DFT results

Compound & Symmetry & Case & measured & Theory & Result \\
\hline
Mo$_{3}$S$_{8}$W & #25 & - & - & LDA & calculated widest gap near the Fermi level 0.692 eV; calculated gap between filled and empty levels 0.692 eV \\
Sr2HfZrO6 & I4/m & N substituting for O (6-fold site), 1 in 24 & - & HSEsol & calculated widest gap near the Fermi level 3.851 eV; calculated gap between filled and empty levels 0.000 eV; net spin moment of the cell 1 μB; largest spin moment on one atom 0.638 μB \\
HgMgS$_{2}$ & #160 & - & - & PBE+D3(BJ) & calculated widest gap near the Fermi level 0.812 eV; calculated gap between filled and empty levels 0.812 eV \\
Al$_{4}$As$_{3}$P & #160 & Se incorporated on the P sublattice (Se$_{P}$), 1 of 4 replaced & - & r²SCAN & calculated widest gap near the Fermi level 1.350 eV; calculated gap between filled and empty levels 0.000 eV \\
HfSe$_{4}$Zr & #164 & S incorporated on the Se sublattice (S$_{Se}$) (site 4 of 4), 1 of 24 replaced & - & HSE & calculated widest gap near the Fermi level 0.746 eV; calculated gap between filled and empty levels 0.746 eV \\
vacancy-ordered double perovskite Cl$_{6}$Cs$_{2}$Sn & - & neutral Cl-site vacancy (V$_{Cl}$), 36-atom host supercell & undoped Cl6Cs2Sn (vacancy-ordered double perovskite, Fm-3m): band gap = 3.9 eV & HSE06@PBE & calculated widest gap near the Fermi level 2.352 eV; calculated gap between filled and empty levels 0.864 eV; largest spin moment on one atom 0.203 μB \\
AlAs$_{2}$B & #115 & Si incorporated on the B sublattice (Si$_{B}$), 12.5% Si doping & - & r²SCAN+rVV10 & calculated widest gap near the Fermi level 0.887 eV; calculated gap between filled and empty levels 0.000 eV \\
thortveitite-type In2Ge2O7 & C2/m & - & band gap = 4.43 eV & PBE+D3(BJ) & calculated widest gap near the Fermi level 1.672 eV; calculated gap between filled and empty levels 1.672 eV \\
Ag$_{4}$SSe & #38 & - & - & GGA-PBE & calculated widest gap near the Fermi level 0.694 eV; calculated gap between filled and empty levels 0.694 eV \\
S$_{6}$Sn$_{2}$Ti & #164 & - & - & HSE03 & calculated widest gap near the Fermi level 0.929 eV; calculated gap between filled and empty levels 0.929 eV \\
MgO$_{2}$Zn & #156 & neutral O-site vacancy (V$_{O}$) (site 4 of 6), 36-atom host supercell & Mg0.5Zn0.5O (alloy): band gap = 4.5 eV (film) & WC & calculated widest gap near the Fermi level 0.443 eV; calculated gap between filled and empty levels 0.319 eV \\
BiClTe & #186 & S incorporated on the Cl sublattice (S$_{Cl}$), 1 of 8 replaced & undoped BiClTe (polar hexagonal layered, P63mc): band gap = 0.7 eV (optical spectroscopy) & PBE0 & calculated widest gap near the Fermi level 1.340 eV; calculated gap between filled and empty levels 0.710 eV; net spin moment of the cell 0.999 μB; largest spin moment on one atom 0.260 μB \\